Simulation summary

crystal, symmetry, system, functional, remark, calculated Eg [eV], measured
TiPtPdZn, I4̄m2, -, HISS, -, 0.0, -
BaBe2PAs, I4mm, -, TM, doubtful: the gap is so narrow that the bands may be crossed or inverted, 0.0, -
AgCu2SbTe4, I-42m, on the lattice of AgCu2AsTe4, rev-vdW-DF2, -, 0.0, -
GaAl₃N₄, P3m1, -, WC, -, 3.3, "GaAl3N4 (alloy, P63mc): band gap = 5.2 eV (film, doped, 295 K, photoluminescence)"
NbRu2In, Fm-3m, on the lattice of HfRu2In, DFT (PBEsol), -, 0.0, -
BaAu2SiTe3Se, P1, -1.6% uniaxial strain along [100], DD-r2SCANH, -, 1.6, -
Ti₂AuAg₃, P4mm, using the Sc₂AuAg₃ cell parameters, DFT (PBEsol), -, 0.0, -
Cu₂InScO₄, P2/m, -, DD-PBE0, -, 3.0, -
Zn3MoN4, Pmn21, -3% biaxial strain in the (001) plane, DFT (r2SCAN), -, 2.4, -
Rb₂AuCl, R3̄m, -, hybrid DFT (HSE06), -, 3.2, -
MgBeGe₂As₄, I4̄, -, SCAN0, -, 2.1, -
BiScF6, R-3, -, DFT (r2SCAN), doubtful, 5.9, -
MgGeO₃, P2₁/m, -, DFT-LDA, -, 2.9, "MgGeO3 (Pbca): optical gap = 5.68 eV (polycrystal, 295 K, diffuse reflectance)"
Rb₃NbSeTe₃, R3m, (0001) in-plane biaxial strain of +2.4%, GW (G0W0@r2SCAN), -, 2.7, -
MoIr₄Al₅, P4/mmm, -, hybrid DFT (HSE06), -, 0.0, -
MoWO₆, P1̄, -, HISS, -, 3.5, -